DFT results

[r²SCAN+D3] C15 YIr2 (space group Fd-3m): volume per atom = 17.6 A^3/atom [lab value: volume 17.75 Å³/atom (diffraction)]
[BEEF-vdW] gamma-cuprous bromide: volume per atom = 24.5 A^3/atom [lab value: volume 23.09 Å³/atom (diffraction)]
[revTPSS] pentaniobium trisilicide (Nb5Si3) (space group I4/mcm): formation energy = -0.79 eV atom⁻¹ [lab value: formation enthalpy -451.87 kJ/mol (298 K)]
[HSE06+D3] anatase TiO2 (space group I41/amd): computed Eg^dir = 4.07 eV [lab value: smallest direct gap 3.5 eV (anatase)]
[HLE17] CuHg(SeO3)2 (space group P21/c), on the r2SCAN structure: computed Eg^dir = 1.56 eV
[r²SCAN+D4] KIn(TeO3)2 (space group Pnma): computed VBM–CBM gap = 3.26 eV
[DFT-PBE] MnP-type platinum monogermanide (space group Pnma): volume per atom = 16.9 A^3/atom [lab value: volume 16.14 Å³/atom (diffraction)]
[AM05] magnesium tetraboride (MgB4) (space group Pnma): computed VBM–CBM gap = 0.35 eV